First-principles data

Within r²SCAN, Hg2GeTe4 (I-42m) is found to have a directionally averaged hole effective mass (harmonic mean) of 0.172 m₀ and a median of the optical transition energies of 3.175 eV. When Hg2GeTe4 (I-4) is measured, the hole mass is 0.21 m_e (polycrystal, 323 K, density-of-states mass from Seebeck and Hall data).
Within r2SCAN+D3(BJ)-ATM, CO2 (Pbcn) (at 1.5 GPa) (remark: doubtful) is found to have a directionally averaged hole effective mass (harmonic mean) of 2.632 m₀.
trigonal HfSn2SSe5 (P3m1) was studied in SCAN, where its directionally averaged hole effective mass (harmonic mean) equals 0.537 m₀.
Sn2S3Se (P3m1) (+3% biaxial strain in the (0001) plane, other dimensions held) was studied in r2SCAN+rVV10 (remark: doubtful), where its directionally averaged hole effective mass (harmonic mean) equals 0.557 m₀.
Within HSE, monoclinic ScMnCl5 (C2/c) is found to have a directionally averaged hole effective mass (harmonic mean) of 2.113 m₀ and a max. atomic spin moment ms of 4.511 Bohr magnetons.
SiSe2 (I4/mcm) was studied in PBEsol+D3(BJ) (remark: doubtful: it relaxed to a cell whose proportions differ from the given one's by over 8%), where its directionally averaged hole effective mass (harmonic mean) equals 1.127 m₀.
orthorhombic SrSiOSe2 (P2_12_12_1) was studied in GGA-PBEsol, where its directionally averaged hole effective mass (harmonic mean) equals 0.803 m₀.
Within r²SCAN, CaInAlSe4 (I-4) (remark: doubtful) is found to have a directionally averaged hole effective mass (harmonic mean) of 1.303 m₀.
C4S6 (P21/c) (at 1.5 GPa) was studied in r2SCAN+D3(BJ), where its directionally averaged hole effective mass (harmonic mean) equals 1.588 m₀.
Within r2SCAN+rVV10, monoclinic CdGeO2 (Cm) is found to have a directionally averaged hole effective mass (harmonic mean) of 0.811 m₀.
Within GGA-PBEsol, tetragonal gallium sesquisulfide (Ga2S3) (I4_1md) (+2% [001] uniaxial strain) is found to have a directionally averaged hole effective mass (harmonic mean) of 0.599 m₀, a strain energy of 1.194 meV per atom and a σ (uniaxial, tension positive) of 0.979 GPa.
Within GGA-PBEsol, Bi2SO6 (Cmce) is found to have a directionally averaged hole effective mass (harmonic mean) of 1.202 m₀ and a median of the optical transition energies of 5.781 eV.
Within rev-vdW-DF2, orthorhombic SnSi2O6 (C222) (+2.4% (001) biaxial strain, out-of-plane dimension fixed) (remark: doubtful) is found to have a directionally averaged hole effective mass (harmonic mean) of 3.438 m₀.
monoclinic indium orthotantalate (-2% [100] uniaxial strain) was studied in LAK (remark: doubtful), where its directionally averaged hole effective mass (harmonic mean) equals 2.194 m₀.
tetragonal PZT 75/25 (Pb4Zr3TiO12) (P4/mmm) (at 2 GPa) was studied in AM05 (remark: doubtful), where its directionally averaged hole effective mass (harmonic mean) equals 0.475 m₀.
Ba2LaTaO6 (C2/m) (+1% uniaxial strain along [100], other dimensions held) was studied in GGA-PBEsol (remark: doubtful), where its directionally averaged hole effective mass (harmonic mean) equals 1.527 m₀.
corundum-type Mg4Ta2O9 (P-3c1) (+1.5% biaxial strain in the (0001) plane, other dimensions held) was studied in r²SCAN (remark: doubtful), where its directionally averaged hole effective mass (harmonic mean) equals 2.850 m₀.
cubic carbon diselenide (CSe2) (Pa-3) (at 6 GPa) was studied in LDA, where its directionally averaged hole effective mass (harmonic mean) equals 0.637 m₀.
Within AK13, Cu6NbVTe8 (P-4m2) is found to have a directionally averaged hole effective mass (harmonic mean) of 0.550 m₀.
triclinic Mg4Sn3GeAs8 (P1) (+1% [001] uniaxial strain) was studied in LDA, where its directionally averaged hole effective mass (harmonic mean) equals 0.144 m₀.
Within MS1, orthorhombic BAl3P2As2 (Cmm2) is found to have a directionally averaged hole effective mass (harmonic mean) of 0.353 m₀.
Within r2SCAN+D3(BJ), monoclinic strontium indium oxide (SrIn2O4) (C2/m) is found to have a directionally averaged hole effective mass (harmonic mean) of 1.648 m₀.
monoclinic Na2YBiO4 (P2/m) was studied in GGA-PBEsol, where its directionally averaged hole effective mass (harmonic mean) equals 1.007 m₀, its Hill shear modulus equals 46.91 GPa, its modulus of elasticity (Hill average) equals 118.0 GPa, its Poisson's ratio (Voigt–Reuss–Hill average) equals 0.258 and its longitudinal sound velocity vl (polycrystalline) equals 4.933 km s⁻¹.
Within r²SCAN, Pb2Mg2SSe3 (P4mm) (+1.5% biaxial strain in the (110) plane) is found to have a directionally averaged hole effective mass (harmonic mean) of 0.287 m₀, a strain energy of 3.798 meV per atom and a mean in-plane stress (negative in compression) of 1.594 GPa.
half-Heusler TiPtGe (F-43m) was studied in GGA-PBEsol, where its directionally averaged hole effective mass (harmonic mean) equals 0.646 m₀.
hexagonal lutetium(III) bromide (LuBr3) (P6_3/m) was studied in LDA (remark: doubtful), where its directionally averaged hole effective mass (harmonic mean) equals 0.617 m₀.
Within r2SCAN+rVV10, InSbS2 (R3m) (+0.75% biaxial strain in the (0001) plane) is found to have a directionally averaged hole effective mass (harmonic mean) of 0.435 m₀, a strain energy of 0.669 meV per atom and a mean in-plane stress (negative in compression) of 0.546 GPa.
Within WC, tetragonal CaLiBi (P4/nmm) is found to have a directionally averaged hole effective mass (harmonic mean) of 0.170 m₀.
rhombohedral carbon oxysulfide (COS) (R3m) (biaxial ε∥ = +2%, (10-10) plane) was studied in r2SCAN+D3(BJ) (remark: doubtful), where its directionally averaged hole effective mass (harmonic mean) equals 3.615 m₀.
Within optPBE-vdW, CsRbLi2Br4 (Imm2) (+2.4% shear strain between [100] and [010]) (remark: doubtful) is found to have a directionally averaged hole effective mass (harmonic mean) of 1.300 m₀.
Within LDA, ZnInSbTe (R3m) (remark: doubtful: the gap is so narrow that the bands may be inverted) is found to have a directionally averaged hole effective mass (harmonic mean) of 0.056 m₀.
Within PBEsol+U, trigonal RbNiO6I (P312) (at 4.5 GPa) is found to have a directionally averaged hole effective mass (harmonic mean) of 3.902 m₀.